Simulation summary

| Compound | Symmetry | System | Functional | Result | experimental value |
|---|---|---|---|---|---|
| GaCu2Mn | Fm-3m, no. 225 | input cell with Fm-3m symmetry | DFT (PBEsol) | bulk modulus K 139 GPa | - |
| A15 SnTa3 | - | biaxial ε∥ = +2%, (110) plane | CHGNet 0.3.0 (machine-learned potential) | cell volume per atom 19.1 Å³ per atom | unstrained SnTa3 (Pm-3n): volume = 18.36 Å³/atom (diffraction) |
| ScLiK2Br6 | I4/m, no. 87 | biaxial ε∥ = +0.75%, (001) plane | DFT (PBEsol) | cell volume per atom 28.8 Å³ per atom | - |
| SnPd3 | P63/mmc, no. 194 | - | DFT (PBEsol) | electronic density of states near the Fermi level (within about 0.2 eV) 0.340 states/eV per atom | - |
| Rh3Ga | I4/mmm | - | DFT (PBEsol) | ΔEf -0.34 eV/atom | - |
| Pd5Co3 | P4/mmm, no. 123 | - | DFT (PBEsol) | cell volume per atom 13.2 Å³ per atom | - |
| PtPd2Ti3Ge2Si | Amm2, no. 38 | +3% strain along the [001] axis, no transverse cell relaxation | DFT-LDA | electronic density of states near the Fermi level (within about 0.2 eV) 0.560 states/eV per atom | - |
| Cr2B | I4/mcm | -1% biaxial strain in the (001) plane | r²SCAN+rVV10 | electronic density of states near the Fermi level (within about 0.2 eV) 0.719 states/eV per atom; E_strained − E_unstrained 3.417 meV atom⁻¹; average in-plane stress (tensile positive) -6.144 GPa | - |
| C10H12Br2CuN4O2 | P-1, no. 2 | pressure: 2 GPa | rVV10 | maximum site-projected spin moment 0.482 Bohr magnetons | - |
| As2SbTe3 | P-3m1, no. 164 | - | r²SCAN+rVV10 | ΔEf 0.01 eV/atom | - |
| Ga4CoMn3 | P4/mmm, no. 123 | - | DFT (PBEsol) | electronic density of states near the Fermi level (within about 0.2 eV) 0.447 states/eV per atom; spin polarisation in the vicinity of the Fermi level -22.31 %; maximum site-projected spin moment 2.424 Bohr magnetons | - |
| Sb2O3 (antimony trioxide) | P21/m, no. 11 | pressure: 8 GPa | r²SCAN+D3(BJ) | a-axis length 6.460 Å; lattice parameter b 7.146 Å; cell parameter along the c axis 6.559 Å; theoretical density 6.670 g/cm³; mean NN distance 1.977 Å; smallest first-neighbour distance of antimony 1.959 Å | Sb2O3 (phase not stated) at ambient pressure: density = 5.67 g/cm³ (printed as specific gravity) |
| CoVHfSi2 | I-4m2, no. 119 | - | MACE-MPA-0 (machine-learned potential) | ΔEf -0.09 eV/atom | - |
| NbMoSi2C4 | P3m1 | P3m1 order with 20% unlike pairs | PET-OMat-S (machine-learned potential) | cell volume per atom 12.0 Å³ per atom | - |
| Al2Ga2NSb3 | C2, no. 5 | - | r2SCAN meta-GGA | isotropic shear modulus μ (Hill approximation) 41.35 GPa; VRH Young's modulus 104.3 GPa; VRH Poisson's ratio 0.261; polycrystalline longitudinal sound velocity 4.983 km/s; S-wave velocity of the polycrystalline material 2.835 km/s | - |
| Ti3Al | P63/mmc | +1% biaxial strain in the (11-20) plane | MACE-MPA-0+D3(BJ) (machine-learned potential) | E_strained − E_unstrained 1.995 meV atom⁻¹; average in-plane stress (tensile positive) 2.064 GPa | - |
| AlAu6La2 | P-3m1, no. 164 | +1.6% strain along the [0001] axis, no transverse cell relaxation | r2SCAN meta-GGA | electronic density of states near the Fermi level (within about 0.2 eV) 0.422 states/eV per atom; stress along the uniaxial loading direction (positive for tension) 2.128 GPa | - |
| Al6Ga2Fe | P-62m, no. 189 | - | HSE06 hybrid DFT | electronic density of states near the Fermi level (within about 0.2 eV) 0.245 states/eV per atom; spin polarisation in the vicinity of the Fermi level -3.87 %; isotropic shear modulus μ (Hill approximation) 36.02 GPa; VRH Young's modulus 94.43 GPa; C11 137.2 GPa; C12 64.27 GPa | - |
| Cu2Co | P-3m1, no. 164 | - | HSE06 hybrid DFT | electronic density of states near the Fermi level (within about 0.2 eV) 0.311 states/eV per atom; spin polarisation in the vicinity of the Fermi level -31.48 %; maximum site-projected spin moment 2.083 Bohr magnetons | - |
| Sn6AuPd3 | R-3m, no. 166 | - | HSE06 hybrid DFT | electronic density of states near the Fermi level (within about 0.2 eV) 0.284 states/eV per atom | - |
| Ta5WCr4 | P4/mmm | at 3 GPa | HISS | calculated band gap 0.00 eV | - |
| Ni4PtFe2 | Imm2, no. 44 | - | DFT (PBEsol) | magnetization M 1.18 Bohr magnetons per atom | - |
| PbGaZn4Ag2Ba2 | C2, no. 5 | -1.6% [010] uniaxial strain | SOGGA | electronic density of states near the Fermi level (within about 0.2 eV) 0.454 states/eV per atom; E_strained − E_unstrained 0.786 meV atom⁻¹; stress along the uniaxial loading direction (positive for tension) -0.760 GPa | - |
| monoclinic aluminum niobate | - | +0.75% [010] uniaxial strain | WC | calculated smallest valence-to-conduction band gap at the same k-point 3.803 eV | - |